Calculated properties

Compound, Space group, Case, Method, Remark, Result, experimental value
La2FeCoO6, P21/c, -, PBE+U, -, formation energy -2.75 eV per atom, -
rhombohedral Au6GaAlF12, R-3m, at 20 GPa, MACE-MPA-0 (machine-learned potential), -, volume 12.2 Å³ per atom, -
tetragonal Al2Pt, P4/mmm, -, SCAN, doubtful: it includes the strain energy of another functional's geometry, formation energy -0.84 eV per atom, "Al2Pt (Fm-3m): formation enthalpy = -252 kJ/mol, or -0.8706 eV/atom (quoted from the de Boer and Pretorius compilations)"
monoclinic ZrGe3O8, C2/m, at 6 GPa, GGA-PBE, -, mean electron effective mass 0.29 electron masses, -
orthorhombic In3GaPAs3, Pmm2, -, PET-OMat-S (machine-learned potential), -, volume 27.4 Å³ per atom, -
hexagonal Mn3Ir, P63/mmc, "ε_[1-100] = +3%, uniaxial", SevenNet-0 (machine-learned potential), -, "energy relative to the unstrained cell 1.294 meV/atom; uniaxial stress, positive in tension 2.704 GPa", -
trigonal TaSnPtS6, P3m1, "ε_[1-100] = -2%, uniaxial", PBEsol+SOC, -, calculated band gap 0.00 eV, -
trigonal Hf3Se4Te2, P3m1, -, PET-OMAD-S (machine-learned potential), doubtful: it includes the strain energy of another functional's geometry, formation energy -1.14 eV per atom, -
trigonal W3VS5Se3, P3m1, "biaxial ε_∥ = +2%, (0001) plane", rev-vdW-DF2, -, strain normal to the (0001) plane -0.864 %, -
monoclinic SnGe2O6, C2, "biaxial ε_∥ = -1%, (010) plane", GGA-PBEsol, -, "energy relative to the unstrained cell 0.862 meV/atom; mean in-plane stress, positive in tension -0.749 GPa", -
HfSe2, P42/nmc, -, GGA-PBE, -, density 7.797 g/cm³; mean distance to the nearest neighbour 2.671 Å; lattice constant a 4.607 Å; lattice constant c 6.751 Å; mean distance from the Hf site to its 4 nearest neighbours 2.671 Å, HfSe2 (P-3m1): density = 7.46 g/cm³
monoclinic Hf2ZrCrC4, C2/m, -, vdW-DF-C09, doubtful: it includes the strain energy of another functional's geometry, formation energy -0.66 eV per atom, -
hexagonal cobalt monoselenide, P63/mmc, at 2 GPa, GGA-PBE, -, volume 14.4 Å³ per atom, CoSe (P63/mmc) at ambient pressure: volume = 15.12 Å³/atom (diffraction)
monoclinic Ni5Se8, C2/m, -, PET-OMat-S (machine-learned potential), without LO-TO splitting, highest zone-center phonon frequency 249 cm⁻¹, -
monoclinic Ge3C, C2/m, "biaxial ε_∥ = -1%, (010) plane", GGA-PBE, -, "density of states within about 0.2 eV of the Fermi level 0.069 states/eV per atom; energy relative to the unstrained cell 2.208 meV/atom; mean in-plane stress, positive in tension -2.098 GPa", -
monoclinic W3AlMo2N6, Cm, +2.25% shear deformation between [001] and [010], GGA-PBE, -, density of states within about 0.4 eV of the Fermi level 0.324 states/eV per atom; energy relative to the unstrained cell 3.388 meV/atom; shear stress 4.803 GPa, -
trigonal ordered HgS0.5Te0.5, P3m1, "ε_[0001] = +1%, uniaxial", PW91, -, "energy relative to the unstrained cell 0.494 meV/atom; uniaxial stress, positive in tension 0.551 GPa", -
trigonal GaAl2Sb2As, P3m1, "biaxially strained by +3% in the (10-10) plane, cell otherwise fixed", PET-OMAD-S (machine-learned potential), without LO-TO splitting, highest zone-center phonon frequency 318 cm⁻¹, -
delta′-Ti2N, I41/amd, -0.75% biaxial strain in the (001) plane, GFN1-xTB (tight binding), -, volume 12.2 Å³ per atom, unstrained Ti2N (I41/amd): volume = 12.58 Å³/atom (diffraction)
monoclinic Nb5O12, C2, "biaxial ε_∥ = +0.8%, (100) plane", GGA-PBE, -, lattice constant a 11.44 Å; lattice constant b 8.026 Å; lattice constant c 6.672 Å; density 3.751 g/cm³; mean distance to the nearest neighbour 1.862 Å; shortest distance from Nb to its first shell of neighbours 1.825 Å, -
orthorhombic TaVS5, Pmm2, -, DFT-LDA, -, longest distance from V to its first shell of neighbours 2.484 Å, -
orthorhombic SiSe2, Ibam, "+1.5% biaxial strain in the (001) plane, other dimensions held", rev-vdW-DF2, -, hole mass (harmonic mean over directions) 1.314 m_e, -
AgAuS, Cmcm, -, GGA-PBEsol, without LO-TO splitting, highest zone-center phonon frequency 289 cm⁻¹, -
NiAl, P4/nmm, -, GGA-PBEsol, -, "density of states within about 0.2 eV of the Fermi level 0.573 states/eV per atom; mean Fermi velocity 5.011 10⁵ m/s; Drude plasma energy (mean over directions) 5.936 eV; Drude plasma energy (in the basal plane) 6.136 eV; Drude plasma energy (along c) 5.514 eV; resistivity times mean free path, ρλ (mean over directions) 7.967 10⁻¹⁶ Ω m²", -
monoclinic ZrGeSi2O8, C2/m, "biaxial ε_∥ = +2.4%, (001) plane", GLLB-SC, -, hole mass (harmonic mean over directions) 1.901 m_e, -
2H-Si0.5Ge0.5, -, -, GW (G0W0 from PBE), -, calculated smallest direct gap 0.905 eV, -
tetragonal Ba3In2O6, I4/mmm, "biaxial ε_∥ = -2.4%, (100) plane", GGA-PBEsol, -, volume 16.9 Å³ per atom, unstrained Ba3In2O6 (I4/mmm): volume = 17.29 Å³/atom (diffraction)
ZrSnS2Se2, -, ultrathin sheet, GGA-PBE, -, electron affinity 6.20 eV, -
aluminium nitride, -, "biaxial ε_∥ = -0.5%, (0001) plane", GGA-PBEsol, -, strain normal to the (0001) plane 0.295 %, -
CdZn5O6, P31m, -, PBE+D4, doubtful: it includes the strain energy of another functional's geometry, formation energy -1.42 eV per atom, -
AgBiSeCl2, Cmcm, -, r²SCAN+rVV10, doubtful: it includes the strain energy of another functional's geometry, formation energy -0.76 eV per atom, -
orthorhombic ordered Ta0.75Nb0.25C, Cmmm, "ε_[001] = -1.5%, uniaxial", PET-OMat-S (machine-learned potential), -, volume 11.2 Å³ per atom, -